## KH₂OCl (Pmma)
TM results
V/N: 18.2 Å³ per atom

## AGS (P3m1)
WC results
V/N: 18.5 Å³ per atom
lab value: AgGaS2 (I-42d): volume = 21.15 Å³/atom (diffraction)

## Nb₃Pd₄ (I4/mmm)
MACE-MPA-0 (machine-learned potential) results
V/N: 16.6 Å³ per atom

## PtCu₄Ni₂ (P1̄)
EAM (force field) results
V/N: 11.5 Å³ per atom

## Zr₆RuTeSe (P6̄)
PET-OMat-S (machine-learned potential) results
V/N: 20.9 Å³ per atom

## PdPt₄Ni₃ (I4/mmm), +1% biaxial strain in the (110) plane
PET-OMat-S (machine-learned potential) results
V/N: 14.0 Å³ per atom

## CsRbNa₂Cd₂O₄ (C2)
PBEsol results
V/N: 18.4 Å³ per atom

## Na₂CuF₄ (P2₁/c)
PBEsol results
V/N: 12.3 Å³ per atom
lab value: volume = 12.26 Å³/atom (diffraction)

## Au₂GeSe₃ (Cc)
PBEsol results
V/N: 23.6 Å³ per atom

## BaMg₂AgSi (I4mm)
PET-OMAD-S (machine-learned potential) results
V/N: 24.5 Å³ per atom

## ordered Cs₁.₅Rb₀.₅O (P4̄m2)
r²SCAN+rVV10 results
V/N: 28.8 Å³ per atom

## GaAl₄As₄Sb (Imm2), +0.75% biaxial strain in the (001) plane
MACE-MPA-0 (machine-learned potential) results
V/N: 24.6 Å³ per atom

## OsSn₂ (Fmmm)
PBEsol results
V/N: 19.5 Å³ per atom

## Nb₅WC₃N₃ (P3m1), -0.75% biaxial strain in the (10-10) plane
r²SCAN results
V/N: 10.9 Å³ per atom

## magnesium orthostannate (Cmc2₁)
PBEsol results
V/N: 10.7 Å³ per atom

## MgPb4SSe4 (I4/m), -1% biaxial strain in the (001) plane
SG4 results
V/N: 25.8 Å³ per atom